DFT results

YBiO2I2 (P4mm, #99); HSE06 hybrid DFT; calculated E_gap: 2.6 eV
Co4Al2O9 (P-3c1, #165); r2SCAN+U; calculated E_gap: 2.5 eV
chalcopyrite MgSiP2; HSE06 hybrid DFT; calculated E_gap: 2.0 eV [measured: band gap = 2.2 eV]
LuI3 (P63/mmc); HSE06+D3; calculated E_gap: 2.5 eV [measured: LuI3 (R-3): band gap = 4.2 eV]
TiVZnGa (F-43m, #216); r2SCAN meta-GGA; calculated E_gap: 0.0 eV
Na3YO3 (Pm-3m); r2SCAN meta-GGA; calculated E_gap: 2.2 eV
BaNi3V2O8(OH)2 (R-3m, #166); HSE06 hybrid DFT; calculated E_gap: 3.3 eV
GaBAs2 (I-42d, #122); HSE06 hybrid DFT; calculated E_gap: 1.5 eV
Na2CuP (Cmcm); HSEsol; calculated E_gap: 1.2 eV
MgVH4 (R-3m, #166), spin-unpolarized; DFT (PBE); calculated E_gap: 0.0 eV
RbCu4Br5 (F-43m, #216); HSEsol; calculated E_gap: 2.0 eV
TlBaBiSnTe5 (Cmc21); HSE06 hybrid DFT; calculated E_gap: 0.3 eV